Sm2Pd2Pb (P4/mbm): theory against experiment

Volume: experiment: 22.91 Å³/atom (diffraction) | calculated: r²SCAN 23.34 Å³/atom